DFT results

SnW₂S₆ [P3m1] by PW91 (remark: doubtful: it includes the strain energy of another functional's geometry) → E_form -0.48 eV per atom
LiRh2Sn [Fm-3m] by SevenNet-l3i5 (machine-learned potential) → E_form -0.58 eV per atom
In2AlGaN2As2 [Fmm2] by DFT (PBEsol) → E_form -0.13 eV per atom
In₂Sc₂YN₅ [R3m] by PET-OMat-S (machine-learned potential) → E_form -1.01 eV per atom
TiRuBa₂O₆ [P4/mmm] by DFT (PBEsol) → E_form -2.56 eV per atom
Ni₃Au₂Sb₂ [Cm] by DFT (PBE) → E_form -0.09 eV per atom
Hf2Zr2C3As [R-3m] by DFT (LDA) (remark: doubtful: it includes the strain energy of another functional's geometry) → E_form -1.00 eV per atom
Ti₂ZrPb₃O₉ [Pmm2] by DFT (LDA) → E_form -2.72 eV per atom
cubic lead titanate [Pm-3m] by DFT (PBE) → E_form -2.27 eV per atom; vs experiment: PbTiO3 (macedonite, P4mm): formation enthalpy -1198.7 kJ/mol (298.15 K)
Ti₃Al (trititanium aluminide) [P6₃/mmc] by rev-vdW-DF2 (remark: doubtful: it includes the strain energy of another functional's geometry) → E_form -0.29 eV per atom; vs experiment: formation enthalpy -23.5 kcal/mol (298 K)
W₂Nb [P-3m1] by MACE-MPA-0 (machine-learned potential) → E_form 0.40 eV per atom
L11 PtCo by DFT (PBE) → E_form -0.04 eV per atom; vs experiment: PtCo (P4/mmm): formation enthalpy -25 kJ/mol (thermochemical compilation)